InAlBSb₃ (space group No. 8) / PET-OMAD-S (machine-learned potential) / mean atomic volume 26.3 Å^3/atom
Pd₂Cd₃ (space group No. 164) / MACE-MPA-0 (machine-learned potential) / mean atomic volume 20.6 Å^3/atom
Sr₂AuAs (space group No. 166) / vdW-DF3-opt1 / mean atomic volume 30.9 Å^3/atom
HfPd₅ (space group No. 65) / PBEsol / mean atomic volume 15.2 Å^3/atom
PtZn₂Ge (space group No. 194) / PET-OMat-S (machine-learned potential) / mean atomic volume 16.5 Å^3/atom
Nb₂MoCo (space group No. 123), +3.6% uniaxial strain along [001] / r2SCAN / mean atomic volume 16.0 Å^3/atom
LaScO2Te (space group I4mm) / PBEsol / mean atomic volume 18.7 Å^3/atom
chalcopyrite CuInTe₂ / BEEF-vdW / mean atomic volume 32.1 Å^3/atom [experimental value: volume = 29.33 Å³/atom (diffraction)]